{"compound": "D019 Mg0.75Cd0.25", "method": "HSE06+D3", "volume [Å³ per atom]": 20.3}
{"compound": "kamiokite (Fe2Mo3O8)", "method": "optB86b-vdW", "volume [Å³ per atom]": 11.0, "experimental value": "volume 11.20 Å³/atom (diffraction)"}